Calculations on K3RbBeAs2 (R3m, #160) (on the lattice of K3RbBeP2) with PBEsol (remark: without LO-TO splitting) yield a highest phonon wavenumber at q = 0 (without LO–TO splitting) of 807 cm^-1.

With PBEsol, we obtain for AgCu2Al2 (P3m1, #156) (remark: without LO-TO splitting) a highest phonon wavenumber at q = 0 (without LO–TO splitting) of 346 cm^-1.

With r²SCAN, we obtain for CuHg2GaTe3S (Cm) (remark: without LO-TO splitting) a highest phonon wavenumber at q = 0 (without LO–TO splitting) of 287 cm^-1.

With HSE06, we obtain for B2 MnPd (Pm-3m) (+1.2% biaxial strain in the (001) plane) (remark: not the ground state; without LO-TO splitting) a highest phonon wavenumber at q = 0 (without LO–TO splitting) of 200 cm^-1.

With PET-OMat-S (machine-learned potential), we obtain for PbSe2 (P42/mnm) (remark: without LO-TO splitting) a highest phonon wavenumber at q = 0 (without LO–TO splitting) of 156 cm^-1.

Calculations on Ca6Se3TeS2 (C2/m, #12) with PET-OMAD-S (machine-learned potential) (remark: without LO-TO splitting) yield a highest phonon wavenumber at q = 0 (without LO–TO splitting) of 254 cm^-1.

Calculations on PoSe2 (C2/m, #12) with r2SCAN+D3(BJ) (remark: without LO-TO splitting) yield a highest phonon wavenumber at q = 0 (without LO–TO splitting) of 208 cm^-1.

Calculations on WTiAl10 (P312) with HSE06 (remark: without LO-TO splitting) yield a highest phonon wavenumber at q = 0 (without LO–TO splitting) of 391 cm^-1.

Calculations on rhombohedral Ni3C with MACE-MPA-0 (machine-learned potential) (remark: without LO-TO splitting) yield a highest phonon wavenumber at q = 0 (without LO–TO splitting) of 612 cm^-1.

With MACE-MPA-0 (machine-learned potential), we obtain for Ru5Ga (Cmmm, #65) (on the lattice of Fe5Ga) (remark: without LO-TO splitting) a highest phonon wavenumber at q = 0 (without LO–TO splitting) of 367 cm^-1.

Calculations on moncheite (PtTe2) (-2.4% biaxial strain in the (0001) plane) with SevenNet-0 (machine-learned potential) (remark: without LO-TO splitting) yield a highest phonon wavenumber at q = 0 (without LO–TO splitting) of 126 cm^-1.

With PBEsol, we obtain for CaAuGe (P-6m2, #187) (remark: without LO-TO splitting) a highest phonon wavenumber at q = 0 (without LO–TO splitting) of 200 cm^-1.

Calculations on stannite Ag2CoSnS4 with PET-OMat-S (machine-learned potential) (remark: not the ground state; without LO-TO splitting) yield a highest phonon wavenumber at q = 0 (without LO–TO splitting) of 292 cm^-1.

Calculations on GaAl3Sb3As (Pmm2) (+1.5% biaxial strain in the (100) plane, other dimensions held) with SevenNet-l3i5 (machine-learned potential) (remark: without LO-TO splitting) yield a highest phonon wavenumber at q = 0 (without LO–TO splitting) of 284 cm^-1.

Calculations on FePdNi4 (F-43m, #216) with PBEsol (remark: without LO-TO splitting) yield a highest phonon wavenumber at q = 0 (without LO–TO splitting) of 444 cm^-1.

With PET-MAD-S 1.6+D3(BJ) (machine-learned potential), we obtain for InSiS3 (P-31m, #162) (+1% biaxial strain in the (0001) plane, other dimensions held) (remark: without LO-TO splitting) a highest phonon wavenumber at q = 0 (without LO–TO splitting) of 613 cm^-1.

With r²SCAN, we obtain for ordered CdS0.2Se0.6Te0.2 (R3m, #160) (remark: without LO-TO splitting) a highest phonon wavenumber at q = 0 (without LO–TO splitting) of 275 cm^-1.

Calculations on Ni2In-type MnCoGe (+2.4% biaxial strain in the (10-10) plane) with PBEsol (remark: without LO-TO splitting) yield a highest phonon wavenumber at q = 0 (without LO–TO splitting) of 299 cm^-1.

With PBEsol, we obtain for Sr5Se4Te (Immm) (remark: without LO-TO splitting) a highest phonon wavenumber at q = 0 (without LO–TO splitting) of 174 cm^-1.

Calculations on TiAs2S6 (R3, #146) (-1.5% biaxial strain in the (0001) plane) with HSE06+D3 (remark: without LO-TO splitting) yield a highest phonon wavenumber at q = 0 (without LO–TO splitting) of 437 cm^-1.

Calculations on RuPt (Pm-3m, #221) (on the lattice of RuAl) with r²SCAN (remark: without LO-TO splitting) yield a highest phonon wavenumber at q = 0 (without LO–TO splitting) of 222 cm^-1.

With PBEsol, we obtain for Al2CN2O2 (P63/mmc, #194) (remark: without LO-TO splitting) a highest phonon wavenumber at q = 0 (without LO–TO splitting) of 2292 cm^-1.

Calculations on Ba2CdTeO6 (R-3, #148) with SevenNet-0+D3(BJ) (machine-learned potential) (remark: without LO-TO splitting) yield a highest phonon wavenumber at q = 0 (without LO–TO splitting) of 701 cm^-1. As measured, Ba2CdTeO6 (Fm-3m) has a highest zone-centre phonon of 745 cm⁻¹ (powder, Raman).

With PBEsol, we obtain for Co5Pt (Cmmm, #65) (remark: without LO-TO splitting) a highest phonon wavenumber at q = 0 (without LO–TO splitting) of 276 cm^-1.

With r²SCAN, we obtain for CsKLuInCl6 (R3) (on the lattice of CsKScInCl6) (remark: without LO-TO splitting) a highest phonon wavenumber at q = 0 (without LO–TO splitting) of 282 cm^-1.

Calculations on CaYB2O6 (R-3) with HSE06 (remark: without LO-TO splitting) yield a highest phonon wavenumber at q = 0 (without LO–TO splitting) of 1259 cm^-1.

Calculations on Pd3AuInSn (P3m1, #156) with PBEsol (remark: without LO-TO splitting) yield a highest phonon wavenumber at q = 0 (without LO–TO splitting) of 185 cm^-1.

With PET-OMAD-S (machine-learned potential), we obtain for CaIn2Se4 (I422, #97) (remark: without LO-TO splitting) a highest phonon wavenumber at q = 0 (without LO–TO splitting) of 245 cm^-1.

Calculations on CoPdSi4 (R-3m) with PBEsol (remark: without LO-TO splitting) yield a highest phonon wavenumber at q = 0 (without LO–TO splitting) of 365 cm^-1.

Calculations on InSnF5 (Immm) with PBEsol (remark: without LO-TO splitting) yield a highest phonon wavenumber at q = 0 (without LO–TO splitting) of 556 cm^-1.

Calculations on In2C3 (C2/m) with HSE06 (remark: without LO-TO splitting) yield a highest phonon wavenumber at q = 0 (without LO–TO splitting) of 1751 cm^-1.

With HSE06, we obtain for L10 NiFe (P4/mmm, #123) (-1.5% uniaxial strain along [100]) (remark: without LO-TO splitting) a highest phonon wavenumber at q = 0 (without LO–TO splitting) of 261 cm^-1.